La6PtSe3S2 (space group P-1, No. 2), neutral carbon at an interstitial site (C_i), simulation box of 36 atoms by PBEsol -> electronic DOS in a window of about ±0.4 eV centered on the Fermi energy 0.558 states/eV per atom
Al2C (space group P6_3/mmc, No. 194) by vdW-DF-C09 -> volume 13.3 Å^3/atom
Ba2In6Sn (space group P-3m1, No. 164) by PBEsol -> volume 29.1 Å^3/atom
half-Heusler lithium zinc arsenide (110) surface, film 4.2 angstroms in thickness by HISS+SOC -> calculated electronic band gap 2.36 eV [experiment: bulk LiZnAs (F-43m): band gap = 1.5 eV (direct)]
K3LaBr6 (space group R-3) by SOGGA (remark: doubtful: it includes the strain energy of another functional's geometry) -> formation enthalpy -1.92 eV atom⁻¹
AgIn2AsTe2 (space group I-4m2, No. 119) by PET-OMat-S+D3(BJ) (machine-learned potential) -> bulk modulus K 46 GPa
ZrVTe4 (space group P2/m, No. 10), nanosheet, number of layers: 2 by HSE06+D3(BJ) -> magnetic moment per atom 0.27 μB/atom
ordered Ga0.75Al0.25P0.25Sb0.75 (space group Pmm2, No. 25), neutral phosphorus-site vacancy (VP), 32 atoms per supercell, pure elements as reference by PET-OMat-S+D3(BJ) (machine-learned potential) -> formation energy E_f 2.90 eV
ordered Mg0.2Cd0.8Se, (010)-oriented slab, approx. thickness: 9 Å, orientation: {110} (parent cubic basis), substitution: S for outermost Se by GAM -> electron affinity 4.13 eV
RbPS3 (space group Immm, No. 71), neutral phosphorus-site vacancy (VP), simulation box of 40 atoms by DD-r2SCANH (remark: doubtful) -> calculated widest band gap in the vicinity of the Fermi level 2.469 eV
chalcopyrite CuBSe2 by HSE06 -> calculated electronic band gap 2.41 eV
hafnium dodecaboride (space group Fm-3m, No. 225) by HSE06 -> calculated electronic band gap 0.00 eV
ordered Ga6Te0.5Se2.5S2 (space group P2/m, No. 10) by vdW-DF2 (remark: doubtful: it includes the strain energy of another functional's geometry) -> mixing energy relative to Ga6Se3S2 and Ga6Te3S2 in the R-3m structure 0.701 meV/atom
ScPt2Sn (space group P63/mmc), Ga substituting for Sn, 1 in 8 by r2SCAN+SOC -> electronic DOS in a window of about ±0.4 eV centered on the Fermi energy 0.418 states/eV per atom
Pt3B (space group P6322), Se substituting for B, 1 in 6 by PBEsol (remark: doubtful) -> substitution energy E_sub 2.17 eV
iron monoboride (space group Pnma, No. 62) by PBEsol -> electronic DOS in a window of about ±0.4 eV centered on the Fermi energy 0.804 states/eV per atom, spin polarization P close to the Fermi level -66.79 %, maximum local spin moment 1.167 μB [experiment: ordered moment = 1.1 μB (for Fe, 4 K, magnetisation)]
ScAl5N6 (space group P31m, No. 157) by r²SCAN (remark: doubtful) -> hole conductivity effective mass (directional harmonic mean) 1.216 m_e
BaPt2Zn2 (space group I4/mmm), (100) surface, 4.3 Å film by r2SCAN+SOC -> workfunction 3.38 eV
Mn6FeGaN2 (space group Fm-3m, No. 225), neutral gallium-site vacancy (VGa), simulation box of 40 atoms by HSE06 -> net spin magnetisation per cell 99.98 μB, maximum local spin moment 3.539 μB
Li7TaO6 (space group R3), Mn substituting for Li (site 1 of 3), 1 in 14 by r²SCAN -> net spin magnetisation per cell 4 μB, maximum local spin moment 4.238 μB
SnSe3 (100) surface (space group P2_1/m, No. 11), film 5.6 angstroms in thickness by rev-vdW-DF2 (remark: doubtful: it includes the strain energy of another functional's geometry) -> surface energy σ 0.24 J/m2
YAgAl (space group P31m, No. 157), magnesium replacing silver (MgAg) (next to 6 Al and 3 Y), 1 in every 9 substituted by LDA (remark: doubtful: it includes the strain energy of another functional's geometry) -> substitution energy E_sub 1.10 eV
LaYNiCu (110) surface (space group F-43m, No. 216), film 9.8 angstroms in thickness by optB88-vdW -> electronic DOS in a window of about ±0.2 eV centered on the Fermi energy 0.914 states/eV per atom
RhCu4Ag4 (space group I4/mmm, No. 139) by r²SCAN -> calculated electronic band gap 0.00 eV